First-principles data

monoclinic Sr6S5Se (C2/m), (010) surface plane, d_slab = 12.7 Å; HSE; theoretical smallest direct gap: 3.028 eV
rhombohedral MgCdTe2 (R3m), (11-20) surface plane, d_slab = 6.9 Å; HSE12; theoretical smallest direct gap: 2.957 eV
tetragonal NaCdPS4 (I-4); GGA-PBEsol; theoretical smallest direct gap: 3.191 eV
monoclinic AgBO2 (C2/c), (001) surface plane, d_slab = 7.6 Å; r²SCAN; theoretical smallest direct gap: 2.426 eV
monoclinic K2CdSnS4 (C2), (100) surface plane, d_slab = 17.7 Å; LDA; theoretical smallest direct gap: 1.676 eV
Pb2SeTe (I41/amd), (001) surface, 9.4 Å film; HSE; theoretical smallest direct gap: 0.797 eV [experiment: bulk PbSe0.5Te0.5 (alloy, Fm-3m): band gap = 0.3 eV (300 K, optical gap)]
Ti2Mo3S10 (Cm), sheet, 1 layer; HSE06+D3(BJ) (remark: doubtful: the gap is so narrow that the bands may be crossed or inverted); theoretical smallest direct gap: 0.097 eV
monoclinic Na5Cl4Br (C2/m), (110) surface plane, d_slab = 15.1 Å; v2-sregTM; theoretical smallest direct gap: 4.554 eV
GaBr2, (001)-oriented film, ~10 Å thick, outermost Br replaced by I; TASK; theoretical smallest direct gap: 3.797 eV
K3LaF6 (C2/m), (010) surface, 13.3 Å film; HSE; theoretical smallest direct gap: 7.147 eV
CsMgI3 (P63/mmc); HSE; theoretical smallest direct gap: 4.280 eV [experiment: band gap = 4.8 eV (CsNiCl3 type, approximate value)]
monoclinic SnTaNbO6 (Cm), (010) surface plane, d_slab = 5.8 Å; r²SCAN; theoretical smallest direct gap: 3.067 eV
tetragonal In4AlAs5 (I-4), (100) surface plane, d_slab = 9.5 Å; HSE; theoretical smallest direct gap: 1.519 eV
cubic SrCaSn (F-43m), (110) surface plane, d_slab = 16.3 Å; HSEsol; theoretical smallest direct gap: 0.849 eV
monoclinic Hf3SnS8 (P2/m); HSE06+D3(BJ); theoretical smallest direct gap: 2.092 eV; mh* (harmonic average over directions): 0.950 m_0
Al2SiSe (I-42d), (110) surface, 10.1 Å film; HSE03; theoretical smallest direct gap: 1.032 eV
orthorhombic RhAsS (Pca2_1), (010) surface plane, d_slab = 17.3 Å; HSE; theoretical smallest direct gap: 0.834 eV
AlB2N3 (P63/mcm), sheet, 3 layers; rVV10; theoretical smallest direct gap: 3.176 eV
NaAlF4 (Cmcm); HSEsol; theoretical smallest direct gap: 9.115 eV
MgHg2Se3 (Imm2), (010) surface, 12.9 Å film; HSE; theoretical smallest direct gap: 1.590 eV
trigonal BaMgAsH (P3m1), (11-20) surface plane, d_slab = 9.0 Å; HSE; theoretical smallest direct gap: 2.592 eV
monoclinic WMo4S4Se6 (Cm), 2D sheet, 2L; HSE12; theoretical smallest direct gap: 1.967 eV; mh* (harmonic average over directions): 1.061 m_0
rhombohedral Y2CI2 (R-3m), 2D sheet, 2L; HSE06+D3; theoretical smallest direct gap: 1.621 eV; mh* (harmonic average over directions): 0.346 m_0
monoclinic CaBi2O4 (C2/m), (001) surface plane, d_slab = 12.2 Å; GGA-PBEsol; theoretical smallest direct gap: 2.208 eV
monoclinic Sc3NO3 (P2_1/m); HSE12; theoretical smallest direct gap: 2.885 eV
HfSeH2 (R-3m), sheet, 2 layers; HSE06+D3; theoretical smallest direct gap: 1.606 eV; mh* (harmonic average over directions): 0.440 m_0
orthorhombic Hg2Zn3Se4Te (Imm2), (010) surface plane, d_slab = 8.4 Å; r²SCAN; theoretical smallest direct gap: 0.822 eV
antiferroelectric NaCN, (001) surface plane, d_slab = 4.9 Å; HISS; theoretical smallest direct gap: 7.529 eV
triclinic ZnTiO3 (P-1), (001) surface plane, d_slab = 10.0 Å; HSE; theoretical smallest direct gap: 4.929 eV [experiment: bulk ZnTiO3 (R-3): band gap = 3.06 eV]
CuAsSe2 (Pnma); HSE12s+SOC; theoretical smallest direct gap: 1.005 eV
Hg4ZnSe2Te3 (R3m), (11-20) surface, 8.9 Å film; HISS; theoretical smallest direct gap: 1.679 eV
monoclinic Ba2SbSnP (P2_1/m); GW (G0W0 from r²SCAN); theoretical smallest direct gap: 0.924 eV